When Hf2B [C2/m] is calculated with r2SCAN meta-GGA, the magnetization M is 0.00 μ_B/atom.

When PtSmGeBr7 [C2/m] is calculated with r²SCAN+rVV10, the volume per atom is 28.6 Å³ per atom.

We ran HSE06 hybrid DFT on Ga4Mg4Rb3NOF24 [Cm] and found that its calculated bandgap energy is 4.09 eV.

When the (110) YSbSe surface [P4/nmm] is calculated with r²SCAN+D4, the surface formation energy is 0.68 J/m^2.

When gallium(II) selenide (GaSe) [Iba2] is calculated with QSGW with the vertex, the bandgap E_g (QSGW + vertex) is 2.29 eV and the minimum vertical gap E_g,dir at the vertex-corrected QSGW level is 2.52 eV. Experiment gives GaSe (hexagonal) a band gap of 2.1 eV (300 K, direct). Experiment gives GaSe (phase not stated) a smallest direct gap of 2.02 eV (single crystal, 298 K).

We ran DFT (PBEsol) on Z phase (TaCrN) and found that its volume per atom is 10.9 Å³ per atom.

When PdBa2O3 [Immm] is calculated with G₀W₀@r²SCAN, the calculated smallest vertical QP gap minus fundamental QP gap (G₀W₀ without e–h interaction) is 0.49 eV.

We ran PBEsol+DMFT at 600 K with a fixed double counting on PdFe2Sb6 [Pnnm] (double counting: fixed, kelvin: 600) and found that its magnetic-ion contribution to the states at the poorer edge of the DMFT gap (0 if there is no gap or a wide band sets it) is 0.00 %.

We ran r²SCAN+rVV10 on MgCaC [Pnma] and found that its calculated bandgap energy is 1.21 eV.

We ran r²SCAN+rVV10 on Th2N2Te [I4/mmm] and found that its compression modulus is 87 GPa.

When Ta2ZrN2 [P63/mmc] is calculated with DFT (PBEsol), the volume per atom is 12.6 Å³ per atom.

When SnGa4Rh8Mn2Zr3 [P3m1] is calculated with r2SCAN meta-GGA, the density ρ is 9.61 g/cm3, the energy relative to competing phases is 60 meV per atom, the cohesive energy (E_coh) is 5.28 eV atom⁻¹ and the Fermi-level density of states is 0.56 per eV per atom.

We ran r2SCAN meta-GGA on OsTaC [P3] and found that its volume per atom is 12.2 Å³ per atom.

When Ta2O2N [P-6c2] is calculated with r2SCAN meta-GGA, the volume per atom is 11.7 Å³ per atom.

We ran HSE06 hybrid DFT on NaAgCuAuS2 [Cc] and found that its calculated minimum direct band gap is 2.26 eV and its density ρ is 6.02 g/cm3.

We ran SCAN on ZrScSrAs3 [P21/m] and found that its formation energy from the elements is -1.37 eV atom⁻¹.

We ran r2SCAN meta-GGA on the (110) Ni4W surface [I4/m] (without spin polarization) and found that its work function Φ is 4.51 eV.

We ran r2SCAN meta-GGA on CuPtFeCrW4 [P21/m] and found that its largest atom-resolved magnetic moment is 3.22 μB, its μ_0M is 0.00 T, its Fermi-level spin polarization magnitude is 0.00 % and its min(E_non-FM) − E_FM is -156 meV per magnetic atom.

When Nb2V10Au3Hg [Pmmm] is calculated with DFT (PBEsol) (remark: the magnetic order is undecided), the largest atom-resolved magnetic moment is 0.24 μB, the μ_0M is 0.13 T, the Fermi-level spin polarization magnitude is 2 % and the min(E_non-FM) − E_FM is 1 meV per magnetic atom.

When B2 IrSc is calculated with the RPA on formation and cohesion (on r²SCAN's orbitals), the ΔE_f^RPA is -1.08 eV atom⁻¹ and the cohesive energy E_coh from ACFDT-RPA is 6.67 eV atom⁻¹. In the lab, it shows a formation enthalpy of -180 kJ/mol, or -0.93 eV per atom (give or take 0.031, by direct synthesis calorimetry).

We ran r²SCAN+rVV10 on ScZr3N5 [P-1] and found that its formation energy from the elements is -1.94 eV atom⁻¹.

We ran r²SCAN+rVV10 on Sn3O5Te [P21] and found that its magnetization M is 0.00 μ_B/atom.

When Si2Se3 [Cm] is calculated with r²SCAN+rVV10, the calculated minimum direct band gap is 2.95 eV.

We ran r2SCAN meta-GGA on V6Ti6N11 [C2/m] and found that its shear modulus is 174 GPa and its Young's modulus E is 418 GPa.